DFT results

[PBEsol] GaTaO4 (space group Pnc2): calculated bandgap = 3.42 eV; vs measured: GaTaO4 (P2/c): band gap 4.61 eV (powder, diffuse reflectance)